{"formula": "NbP", "sg": "I4_1md", "case": "under uniaxial strain of -1.5% in the [001] direction", "xc": "PET-MAD-S 1.6 (machine-learned potential)", "mean atomic volume [Å^3/atom]": 15.9}
{"formula": "TlPbI3", "sg": "Pm-3m", "xc": "DFT (PBE)", "modulus of rigidity (Hill average) [GPa]": 5.83, "VRH Young's modulus [GPa]": 15.60, "C11 [GPa]": 37.77, "C12 [GPa]": 5.09, "C44 [GPa]": 2.42}
{"formula": "Ba3NAs", "sg": "Pm-3m", "case": "under uniaxial strain of +1% in the [111] direction", "xc": "DFT-LDA", "strain energy [meV atom⁻¹]": 0.570, "applied uniaxial stress (σ > 0 for tension) [GPa]": 0.604}
{"formula": "CuBO2", "sg": "P2_1/c", "xc": "SevenNet-0 (machine-learned potential)", "mean atomic volume [Å^3/atom]": 11.9}
{"formula": "Zn3CdS3Se", "sg": "Amm2", "xc": "Stillinger-Weber (force field)", "bulk modulus B [GPa]": 80}
{"formula": "NiZnSn2", "sg": "P-3m1", "case": "at a pressure of 2.5 GPa", "xc": "r2SCAN meta-GGA", "calculated Eg [eV]": 0.00}
{"formula": "Ru", "case": "at a pressure of 12 GPa", "observed": "Ru (P63/mmc) at ambient pressure: volume 13.55 Å³/atom (diffraction)", "xc": "PET-OMAD-S (machine-learned potential)", "mean atomic volume [Å^3/atom]": 12.9}
{"formula": "KRbAu2O4", "sg": "Amm2", "case": "-1% (001) biaxial strain", "xc": "DFT (PBEsol)", "mean atomic volume [Å^3/atom]": 20.3}
{"formula": "BaSrTi2O6", "sg": "P4/mmm", "case": "sheared by +6.75% between the [110] and [001] axes", "xc": "DFT (PBE)", "strain energy [meV atom⁻¹]": 20.46, "shear stress τ [GPa]": 7.706}
{"formula": "CaCu5-type LaCo5", "case": "+1.6% (11-20) biaxial strain", "xc": "DFT (PBEsol)", "out-of-plane strain normal to (11-20) [%]": -2.063}
{"formula": "CrMnNi2As2", "sg": "P-62m", "case": "+1% (0001) biaxial strain", "xc": "DFT (PBEsol)", "total magnetic moment per atom [μ_B/atom]": 0.97}
{"formula": "rutile TiO2", "sg": "P4_2/mnm", "case": "-1.5% (100) biaxial strain", "xc": "rigid-ion Morse (force field)", "strain energy [meV atom⁻¹]": 6.266, "half-trace of the in-plane stress tensor (compression negative) [GPa]": -6.497}
{"formula": "BiSb3Se4Te2", "sg": "Pm", "case": "+2.4% (001) biaxial strain", "xc": "PBE+D3", "calculated Eg [eV]": 0.26}
{"formula": "Cu2HgTiTe4", "sg": "I-42m", "xc": "PET-MAD-S 1.6 (machine-learned potential)", "formation enthalpy [eV/atom]": -0.32}
{"formula": "HgBe3S4", "sg": "P3m1", "xc": "SevenNet-0 (machine-learned potential)", "formation enthalpy [eV/atom]": -0.70}
{"formula": "CoFe3B4", "sg": "Pm", "case": "-1.2% biaxial strain in the (010) plane", "xc": "DFT (PBE)", "near-Fermi-level density of states (DOS, window half-width ≈ 0.2 eV) [states/eV per atom]": 0.707, "spin polarization around the Fermi energy [%]": -73.77, "largest atomic spin magnetic moment [μ_B]": 1.235, "strain energy [meV atom⁻¹]": 2.971, "half-trace of the in-plane stress tensor (compression negative) [GPa]": -4.949}
{"formula": "Ga2InSb3", "sg": "P3m1", "xc": "PBE+D3(BJ)", "formation enthalpy [eV/atom]": -0.09}
{"formula": "In2SeS", "case": "sheet", "xc": "r2SCAN meta-GGA", "calculated Eg [eV]": 2.07}
{"formula": "Ba2AlTaO6", "sg": "Fm-3m", "xc": "DFT (PBEsol)", "bulk modulus B [GPa]": 176}
{"formula": "Eu6Ir6P17", "sg": "I-43m", "xc": "PBE+U", "mean atomic volume [Å^3/atom]": 20.2}
{"formula": "TaNb3VN5", "sg": "R3m", "case": "at a pressure of 8 GPa", "xc": "TPSS", "near-Fermi-level density of states (DOS, window half-width ≈ 0.2 eV) [states/eV per atom]": 0.521}
{"formula": "CrTiMoN3", "sg": "P3m1", "xc": "DFT (PBE)", "remark": "doubtful", "formation enthalpy [eV/atom]": -0.71}
{"formula": "MgCoTe4", "sg": "P2_1/c", "xc": "DFT (PBEsol)", "avg. NN distance at the Co site (6 neighbors) [Å]": 2.586}
{"formula": "Ga3AlO6", "sg": "R3", "case": "-3% (0001) biaxial strain", "xc": "DFT (PBE)", "out-of-plane strain normal to (0001) [%]": 2.026}
{"formula": "Ca3NAs", "sg": "Pnma", "case": "+1.5% (010) biaxial strain", "observed": "Ca3NAs (Pnma): a = 6.72, b = 9.534, c = 6.725 Å (powder diffraction, on the paper's own axes)", "xc": "DFT (PBEsol)", "a [Å]": 6.746, "lattice parameter b [Å]": 9.376, "c-axis length [Å]": 6.745, "crystallographic density Dx [g/cm3]": 3.256, "average nearest-neighbour interatomic distance [Å]": 2.522, "shortest Ca–neighbor distance in the first coordination shell [Å]": 2.363}
{"formula": "ScInAlN3", "sg": "P-3m1", "xc": "HSE06 hybrid DFT", "calculated Eg [eV]": 2.13}
{"formula": "HfNiSi4", "sg": "P2/c", "case": "at a pressure of 6 GPa", "xc": "DFT (PBEsol)", "a [Å]": 5.644, "lattice parameter b [Å]": 4.738, "c-axis length [Å]": 6.168, "crystallographic density Dx [g/cm3]": 7.038, "average nearest-neighbour interatomic distance [Å]": 2.393, "shortest Ni–neighbor distance in the first coordination shell [Å]": 2.317}
{"formula": "AgAlS2", "sg": "R3m", "observed": "AgAlS2 (P3m1): volume 18.14 Å³/atom (diffraction)", "xc": "WC", "mean atomic volume [Å^3/atom]": 18.1}
{"formula": "Ti2N2O", "sg": "Cmc2_1", "xc": "DFT (PBEsol)", "electron effective mass [mₑ]": 0.91}
{"formula": "marcasite-type RuAs2", "case": "under uniaxial strain of -0.75% in the [010] direction", "xc": "DFT (PBE)", "lowest optical phonon frequency at Γ (imaginary shown as negative) [cm^-1]": 124.7}
{"formula": "TiMo", "sg": "Cmmm", "xc": "PET-OMat-S (machine-learned potential)", "modulus of rigidity (Hill average) [GPa]": 29.16, "VRH Young's modulus [GPa]": 82.76}
{"formula": "Pt5AgCu3Al3", "sg": "P2/m", "case": "-3% (100) biaxial strain", "xc": "MACE-MPA-0 (machine-learned potential)", "mean atomic volume [Å^3/atom]": 13.9}